DFT (r2SCAN) gives B2 PdCu (#221) (biaxially strained by -0.5% in the (111) plane) a volume of 13.1 Å³ per atom. In experiments on unstrained PdCu (Pm-3m), the volume is 13.34 Å³/atom (diffraction).